Within DFT-PBE, orthorhombic HfPtSi2 [Pmn21] (+3% equibiaxial strain in (100)) is found to have an a of 3.989 angstrom, a b lattice parameter of 5.943 angstrom, a cell parameter along the c axis of 5.451 angstrom, a crystal density of 11.05 g cm⁻³, an average nearest-neighbour interatomic distance of 2.544 angstrom and a shortest Si–X distance (X in the first shell) of 2.461 angstrom.
Within DFT-PBEsol, rhombohedral Na2F3 [R-3c] is found to have a volume per atom of 14.1 Å³ per atom.
trigonal W2SSeTe2 [P3m1] (under 1 GPa pressure) was studied in DFT (LDA), where its volume per atom equals 20.4 Å³ per atom.
Within DFT (LDA), tetragonal BaPbSn2O6 [P4/mmm] (remark: doubtful: it includes the strain energy of another functional's geometry) is found to have an E_form of -2.12 eV per atom.
Within HSE06@PBE, Lu2Si2O7 [C2/m] (+1% biaxial strain in the (001) plane) is found to have a theoretical bandgap of 6.50 eV. As measured, unstrained Lu2Si2O7 (C2/m) has an optical gap of 7.15 eV (10 K, exciton peak in synchrotron VUV luminescence excitation).
tetragonal strontium titanate (SrTiO3) [P4mm] (+1.6% equibiaxial strain in (001)) was studied in revPBE (remark: without LO-TO splitting), where its highest-frequency Γ mode without LO–TO splitting equals 539 cm-1. Experimentally, unstrained SrTiO3 (cubic perovskite, Pm-3m) has a highest zone-centre phonon of 546.1 cm⁻¹ (single crystal, 300 K, FTIR reflectivity).
Within DFT-PBEsol, hexagonal TiCrP [P-62m] (under 20 GPa pressure) is found to have a DOS near EF (about ±0.2 eV) of 0.463 states/eV per atom.
Within GW (G0W0@PBE), zinc-blende gallium phosphide [F-43m] is found to have a theoretical bandgap of 2.11 eV. In the lab, it shows a band gap of 2.24 eV (p-type).
A nanosheet of bismuth sulfobromide (BiSBr) (in-plane εxx = εyy = +1.5%) was studied in DFT-PBEsol, where its average nearest-neighbour interatomic distance equals 2.829 angstrom, its geometric thickness (center to center of the outermost atoms) equals 6.331 angstrom, its shortest Bi–X distance (X in the first shell) equals 2.795 angstrom and its maximum distance from Bi to its first-shell neighbors equals 2.899 angstrom.
monoclinic PbWS2Se2 [P2/m] was studied in rev-vdW-DF2, where its shortest W–X distance (X in the first shell) equals 2.422 angstrom and its maximum distance from W to its first-shell neighbors equals 2.512 angstrom.
A nanosheet of germanium selenide (GeSe) (in-plane εxx = εyy = -0.5%) was studied in DFT-r2SCAN, where its theoretical bandgap equals 2.63 eV.
Within SevenNet-l3i5 (machine-learned potential), tetragonal hafnium germanate (HfGeO4) [I41/a] (under 10 GPa pressure) is found to have a volume per atom of 10.1 Å³ per atom. Experimentally, HfGeO4 (I41/a) at ambient pressure has a volume of 10.34 Å³/atom (diffraction).
Within HSE06@PBE, Na2WO4 [Fd-3m] (at 10 GPa) is found to have a theoretical bandgap of 6.98 eV.
Within PET-OMat-S (machine-learned potential), Ta3Mn3Al2 [R3m] (remark: without LO-TO splitting) is found to have a highest-frequency Γ mode without LO–TO splitting of 337 cm-1.
Al3P2As [P3m1] (-2.4% uniaxial strain along [0001]) was studied in HSE06@PBE, where its theoretical minimum vertical band gap equals 3.036 eV.
tetragonal Fe2GaAl [P4/mmm] was studied in MACE-MPA-0 (machine-learned potential), where its shear modulus (VRH average) equals 61.62 GPa, its modulus of elasticity (Hill average) equals 158.9 GPa, its Hill-averaged Poisson ratio equals 0.290, its longitudinal sound velocity vl (polycrystalline) equals 5.391 km s⁻¹, its vt (polycrystal) equals 2.934 km s⁻¹ and its θD^el equals 424.6 K.
Within DFT-PBEsol, orthorhombic Sc3Ta3Al2N2 [Amm2] is found to have a maximum distance from N to its first-shell neighbors of 2.230 angstrom.
Within MACE-MPA-0 (machine-learned potential), tetragonal vanadium(II) fluoride (VF2) [P42/mnm] (+0.5% equibiaxial strain in (001)) is found to have an E(ε) − E(0) of 0.213 meV/atom and a direction-averaged in-plane stress σip (positive for tension) of 0.515 GPa.
Within DFT (LDA), trigonal Ta6CN2 [P312] is found to have a volume per atom of 13.1 Å³ per atom.
Within DFT-PBE, a nanosheet of tungsten dioxide (WO2) is found to have a conduction band minimum below the vacuum level of 5.08 eV.
Within GFN1-xTB (tight binding), orthorhombic HfTi3O8 [C222] (under uniaxial strain of +2.4% in the [010] direction, other dimensions fixed) (remark: doubtful) is found to have an orientationally averaged effective hole mass (harmonic average) of 3.995 m_e.
Within PET-OMat-S (machine-learned potential), trigonal Co3Al [P-3m1] (remark: not the ground state) is found to have a volume per atom of 11.6 Å³ per atom.
monoclinic CuInW2O8 [C2/c] (+0.5% equibiaxial strain in (001)) was studied in AM05, where its volume per atom equals 11.7 Å³ per atom. Experiment gives unstrained CuInW2O8 (C2/c) a volume of 11.68 Å³/atom (diffraction).
orthorhombic RuNiGe2 [Pmc21] (-1.2% equibiaxial strain in (001)) was studied in LAK, where its DOS near EF (about ±0.2 eV) equals 0.239 states/eV per atom.
CuAu-type NiPt (antiferromagnetic order between adjacent (100) planes) was studied in DFT-PBE (remark: doubtful: it includes the strain energy of another functional's geometry), where its energy with respect to the ferromagnetically initialized state equals 48.40 meV per Ni atom.
Within DFT-r2SCAN, wurtzite cadmium sulfide is found to have a volume per atom of 25.4 Å³ per atom. Experiment gives CdS (P63mc) a volume of 25.12 Å³/atom (diffraction).
Within DFT-r2SCAN, trigonal Ge3Sn [P-3m1] (+0.8% equibiaxial strain in (0001)) is found to have an E(ε) − E(0) of 1.471 meV/atom and a direction-averaged in-plane stress σip (positive for tension) of 1.138 GPa.
Within SevenNet-0 (machine-learned potential), Tl3PBr6 [Fm-3m] is found to have a volume per atom of 35.9 Å³ per atom.
Within DFT-PBE, monoclinic PtNiGeSi [Pm] (+3% equibiaxial strain in (001)) is found to have an a of 5.643 angstrom, a b lattice parameter of 3.658 angstrom, a cell parameter along the c axis of 5.812 angstrom, a crystal density of 9.813 g cm⁻³, an average nearest-neighbour interatomic distance of 2.393 angstrom and a shortest Pt–X distance (X in the first shell) of 2.449 angstrom.
In2PAs [P3m1] was studied in PW91, where its volume per atom equals 27.8 Å³ per atom.
alpha-iron was studied in DFT-PBEsol, where its crystal density equals 8.530 g cm⁻³, its average nearest-neighbour interatomic distance equals 2.417 angstrom, its a equals 2.791 angstrom and its average distance from the Fe site to its 8 nearest neighbors equals 2.417 angstrom. As measured, it has a density of 7870 kg/m³ (at STP) and a = 2.86 Å (bcc, 298 K).
Within DFT-HSE06, rorisite (CaFCl) is found to have a theoretical minimum vertical band gap of 7.262 eV.